Computed values

We ran LDA on Ga4AlP4As (R3m) and found that its average volume per atom is 20 A^3/atom.

When TaNbN2 (C2) (+0.5% biaxial strain in the (010) plane) is calculated with PBE, the longest Ta bond length in the first coordination shell is 2.180 Å and the strain component in the direction normal to (010) is -0.346 %.

When 10H-ZnS (P63mc) (+1.5% uniaxial strain along [11-20]) is calculated with PET-OMat-S (machine-learned potential), the total energy per atom referenced to zero strain is 1.331 meV per atom and the stress along the uniaxial loading direction (positive for tension) is 1.394 GPa.

We ran CHGNet 0.3.0 (machine-learned potential) on fcc titanium and found that its VRH shear modulus G is 6.06 GPa, its VRH Young's modulus is 17.76 GPa, its structural energy difference ΔE relative to the hcp phase is -1.16 meV per atom, its ν (Hill average) is 0.465, its longitudinal sound velocity v_l (polycrystalline) is 4.485 km/s and its speed of sound (shear waves, polycrystal) is 1.153 km/s. In experiments on Ti (P63/mmc), the shear modulus is 45 GPa (298 K, annealed), the Young's modulus is 103 GPa (298 K, wire), the Poisson's ratio is 0.34 (>99% purity), the longitudinal speed of sound is 6.07 km/s (polycrystal, 295 K) and the transverse speed of sound is 3.12 km/s (at room temperature).

When Al₃In₂P₂As₃ (Cm) is calculated with PBE, the shortest Al–neighbor distance in the first coordination shell is 2.368 Å and the longest Al bond length in the first coordination shell is 2.493 Å.

When antifluorite lithium selenide is calculated with PBE+D3, the calculated band gap is 2.9 eV.

We ran PW91 on CoGe (P63/mmc) (remark: doubtful: it includes the strain energy of another functional's geometry) and found that its relative total energy (C2/m phase taken as zero) is 436.4 meV per atom.

When a two-dimensional (2D) nanosheet of ScLaGeI₂ (on the lattice of LaYGeI2) is calculated with PBE, the average electron effective mass is 0.35 m_0.